Task: estimate the PBE result for HILi₂O in Pnma, no. 62.
Answer: length of lattice vector a 10.59 angstrom, cell length b 5.624 angstrom, unit-cell parameter c 6.600 angstrom, theoretical density 2.667 g/cm^3 and mean distance to the closest neighbouring atom 1.712 angstrom
Experimentally, HILi2O (Pnma) has a = 10.339, b = 5.567, c = 6.643 Å (diffraction, on the paper's own axes).

Task: estimate the PBEsol result for Ta2MoCo9 in R-3m (+1.6% uniaxial strain along [0001]).
Answer: length of lattice vector a 5.045 angstrom, unit-cell parameter c 18.71 angstrom, theoretical density 11.93 g/cm^3, mean distance to the closest neighbouring atom 2.456 angstrom, minimum distance from Mo to its nearest neighbors 2.523 angstrom and longest Mo–X distance (X = first-shell neighbor) 2.545 angstrom

Q: What does PBE give for AlCo₂CuO₄ in C2/m, no. 12 (external pressure of 3 GPa)?
A: The length of lattice vector a is 11.64 angstrom, the cell length b is 2.861 angstrom, the unit-cell parameter c is 4.936 angstrom, the theoretical density is 5.556 g/cm^3, the mean distance to the closest neighbouring atom is 1.895 angstrom and the minimum distance from Cu to its nearest neighbors is 1.906 angstrom.

Task: estimate the PBE result for Hf₂Mo₃N₈Ti₃ in Pm, no. 6 (+1% [001] uniaxial strain).
Answer: length of lattice vector a 6.077 angstrom, cell length b 3.041 angstrom, unit-cell parameter c 9.139 angstrom, theoretical density 8.854 g/cm^3, mean distance to the closest neighbouring atom 2.119 angstrom and minimum distance from N to its nearest neighbors 2.082 angstrom